Simulation summary

HSE06 run on HgGaAlSiAs₄ (I4̄) finished: calculated minimum direct band gap = 0.92 eV
r²SCANh run on MgVSiO₄ (Imma) finished: calculated minimum direct band gap = 3.87 eV, crystallographic density Dx = 4.13 g/cc
r²SCAN+U+rVV10 run on NiH10As4O16 (P-1) finished: calculated minimum direct band gap = 4.01 eV
r²SCANh run on LiTaOF₄ (P4/n) finished: calculated minimum direct band gap = 6.30 eV, calculated Eg (with SOC) = 6.17 eV, crystallographic density Dx = 5.02 g/cc, energy above the convex hull of competing phases = 13 meV/atom
r2SCAN run on IrSi₃As₃ (Pmn2₁) finished: calculated minimum direct band gap = 0.71 eV; vs experiment: IrSi3As3 (Cm): smallest direct gap 1.55 eV (powder, diffuse reflectance)
HSE06 run on Tl₃AlSi₂Te₆ (P3̄1c) finished: calculated minimum direct band gap = 1.40 eV
HSE06 run on Sr₂LaNbN₄ (P4̄2₁c) finished: calculated minimum direct band gap = 2.75 eV, calculated Eg (with SOC) = 2.75 eV
HSE06 run on KAs₈O₁₂(AsF₆) (Pmmm) finished: calculated minimum direct band gap = 5.33 eV, calculated Eg (with SOC) = 5.30 eV, crystallographic density Dx = 2.97 g/cc, energy above the convex hull of competing phases = 50 meV/atom